With PET-OMat-S (machine-learned potential), we obtain for cubic TiRhCuGa intermetallic in No. 216 (-2.4% biaxial strain in the (111) plane) (remark: without LO-TO splitting) a top optical phonon of 243 cm-1.
With HSE03, we obtain for orthorhombic P4Se3O4 in No. 38 (remark: doubtful: it relaxed to a cell whose proportions differ from the given one's by over 8%) a density of states within about 0.4 eV of the Fermi level of 0.203 states/eV per atom.
Calculations on MgCd4SSe4 in R3m (on the lattice of MgZn4SSe4) with HSE06 hybrid DFT yield a calculated smallest direct gap of 2.181 eV.
With DFT (PBEsol), we obtain for tetragonal GdSnN (gadolinium tin nitride) in No. 129 (at 2 GPa) a volume of 20.4 Å³/atom.
Calculations on tetragonal Nb3Ru4Cu intermetallic in No. 139 (-1.2% biaxial strain in the (001) plane) with r2SCAN meta-GGA yield a calculated band gap of 0.00 eV.
Calculations on tetragonal LuZnSn2 intermetallic in No. 129 with DFT (PBEsol) (remark: without LO-TO splitting) yield a top optical phonon of 168 cm-1.
With DFT-LDA, we obtain for monoclinic Mg2HfO4 (magnesium hafnium oxide) in No. 12 (-1.5% biaxial strain in the (100) plane) a calculated band gap of 3.84 eV.
With r2SCAN meta-GGA, we obtain for rhombohedral Ba2CaB2O6 in No. 166 a calculated band gap of 4.99 eV.
With DFT (PBEsol), we obtain for BaMg2O3 in Immm (at 2 GPa) a volume of 12.9 Å³/atom.
With SevenNet-l3i5 (machine-learned potential), we obtain for trigonal LaInCN2O2 in No. 156 a volume of 14.9 Å³/atom.
With HSE06 hybrid DFT, we obtain for tetragonal Zn2MgAl2 intermetallic in No. 139 a calculated band gap of 0.00 eV.
Calculations on orthorhombic VWCN in No. 31 with DFT (PBEsol) yield a density of states within about 0.2 eV of the Fermi level of 0.146 states/eV per atom, a shear modulus (Hill average) of 270.5 GPa, a Young's modulus (Hill average) of 654.9 GPa, a Poisson's ratio (Hill average) of 0.211, a longitudinal speed of sound in a polycrystal of 8.004 km/s and a transverse speed of sound in a polycrystal of 4.846 km/s.
Calculations on tetragonal MgHg2WN4 (magnesium mercury tungsten nitride) in No. 121 with DFT (PBEsol) (remark: doubtful: the gap is so narrow that the bands may be inverted) yield a mean electron mass of 0.36 m_e.
Calculations on rhombohedral InSnO2 (indium tin oxide) in No. 166 with DFT (PBEsol) yield an energy of formation of -1.30 eV/atom.
With DFT (PBEsol), we obtain for cubic YHfPdCu intermetallic in No. 216 an energy of formation of -0.37 eV/atom.
Measurements on ZnS (10-layer polytype, P63mc) find a volume of 19.76 Å³/atom (diffraction). With DFT-LDA, we obtain for rock-salt ZnS in Fm-3m a volume of 15.3 Å³/atom.